Calculated properties

With PET-OMat-S (machine-learned potential), we obtain for orthorhombic AgPS (Pnma) a volume of 21 Å³/atom.

Calculations on monoclinic C₁₀H₈BrN₃O₂ (P2₁/m) (biaxial ε∥ = +1%, (001) plane) with r²SCAN+D3(BJ) yield a volume of 11 Å³/atom. Measurements on unstrained C10H8BrN3O2 (P21/m) find a volume of 11.25 Å³/atom (295 K, diffraction).

With MACE-MPA-0 (machine-learned potential), we obtain for Co5CuTi6 (Cmmm) (+1% biaxial strain in the (100) plane) a volume of 14 Å³/atom.

With SevenNet-l3i5 (machine-learned potential), we obtain for tetragonal Sr₅Pt₂Sn (I4/mcm) a volume of 33 Å³/atom.

Calculations on monoclinic AsCl₅ (C2/m) with rev-vdW-DF2 yield a volume of 26 Å³/atom.

With r²SCAN+D3(BJ), we obtain for orthorhombic CH₂ClI (Pna2₁) (at a pressure of 4 GPa) a volume of 16 Å³/atom. In experiments on CH2ClI (Pna21) at ambient pressure, the volume is 20.71 Å³/atom (180 K, diffraction).

With GGA-PBEsol, we obtain for tetragonal EuCuSF (P4/nmm) (-1% uniaxial deformation along [001]) a volume of 16 Å³/atom. As measured, unstrained EuCuSF (P4/nmm) has a volume of 16.85 Å³/atom (diffraction).

With SevenNet-0 (machine-learned potential), we obtain for Fe3CoPtNi7 (Pmmm) a volume of 11 Å³/atom.

Calculations on monoclinic C₂H₆Cu (P2₁/c) with rVV10 yield a volume of 8 Å³/atom.

Calculations on orthorhombic AgSbSe (Pnma) (-0.8% uniaxial deformation along [001]) with SG4 yield a volume of 28 Å³/atom.

With r²SCAN+rVV10, we obtain for triclinic C₆H₈O₄ (P-1) a volume of 9 Å³/atom. Experiment gives C6H8O4 (P-1) a volume of 9.30 Å³/atom (150 K, diffraction).

With SOGGA, we obtain for Cs2CrClBr5 (I4mm) a volume of 31 Å³/atom.

Calculations on RbNaRuF6 (P312) with vdW-DF2 yield a volume of 19 Å³/atom.

Calculations on SrCa3Co2Ag2N2 (Fmmm) with SevenNet-0 (machine-learned potential) yield a volume of 20 Å³/atom.

With SCAN, we obtain for W2TiSiC4 (P3m1) a volume of 12 Å³/atom.

With MACE-MPA-0 (machine-learned potential), we obtain for trigonal CrNb₂CN₂ (P-3m1) a volume of 10 Å³/atom.

Calculations on Nb2CoAl3 (Cmmm) with r²SCAN yield a volume of 15 Å³/atom.

Calculations on hexagonal MgZnSn (P6₃/mmc) with r²SCAN yield a volume of 20 Å³/atom.

Calculations on orthorhombic CdSnCu₂O₄ (Pmm2) with r²SCAN yield a volume of 15 Å³/atom.

Calculations on orthorhombic Cd₃GeS₃Te (Amm2) (biaxial ε∥ = -3%, (001) plane) with r²SCAN yield a volume of 26 Å³/atom.

Calculations on tetragonal Fe₆InSb (P4/mmm) (biaxial ε∥ = +3.6%, (001) plane) with GGA-PBEsol yield a volume of 13 Å³/atom.

Calculations on tetragonal EuNiGe₃ (I4mm) with GGA-PBEsol yield a volume of 18 Å³/atom.

With r²SCAN, we obtain for Zr4Ni (I4/mmm) a volume of 20 Å³/atom.

Calculations on orthorhombic ZrPtSi (Pnma) (+3.6% uniaxial deformation along [100]) with MACE-MPA-0 (machine-learned potential) yield a volume of 17 Å³/atom. In the lab, unstrained ZrPtSi (Pnma) shows a volume of 16.17 Å³/atom (295 K, diffraction).